When orthorhombic SbO5As (P212121, #19) is calculated with r2SCAN+D4, the formation energy is -1.43 eV/atom. We ran r2SCAN on monoclinic V3TaAl2O13 (C2/m, #12) and found that its bulk modulus is 128 GPa. When triclinic S4O11 (P1, #1) is calculated with r2SCAN, the formation energy is -1.07 eV/atom. When N-wollastonite (YSiO2N) (C2/c, #15) is calculated with an estimate of Ce³⁺'s light (PBEsol ΔSCF and a learned potential's force constants), the estimated Stokes shift of Ce³⁺ is 0.16 eV and the estimated width of each of Ce³⁺'s two emission bands at 300 K is 167 meV. When orthorhombic ordered Ga0.75Al0.25N (Pmn21, #31) is calculated with r2SCAN, the electronic permittivity by r2SCAN is 5.06. We ran r2SCAN on hexagonal Co2Mn3Si3 (P63/mcm, #193) and found that its calculated band gap is 0.00 eV. When La2Th2CN3 (Pmmm) is calculated with r2SCAN, the calculated band gap is 0.00 eV. We ran HSE06 on Si16O31 (C2) and found that its calculated least direct gap is 6.64 eV. When Dy2O3 (Ia-3) is calculated with r2SCAN, the formation energy is -3.91 eV/atom. In the lab, it shows a formation enthalpy of -446.8 kcal/mol (body-centred cubic, 298.15 K). When monoclinic Mo8InPr4Li3O32 (C2, #5) is calculated with r2SCANh (remark: 4f moments left out), the largest atomic moment is 0.42 μB, the magnetisation is 0.00 T and the lead of parallel spins over the best other order is -4 meV per magnetic atom. When ilmenite-type SnCaO3 is calculated with B3LYP, the calculated least direct gap is 5.18 eV, the calculated band gap with spin-orbit coupling is 4.93 eV, the density is 5.02 g/cm³ and the energy above competing phases is -14 meV/atom. Measurements on it find a band gap of 4.4 eV (powder, optical absorption). Measurements on SnCaO3 (perovskite type, Pnma) find a density of 5.572 g/cm³ (X-ray cell volume). We ran PBEsol on the monoclinic Ti3Sc3N5(101) surface (C2/m, #12) and found that its surface energy is 1.54 J/m2.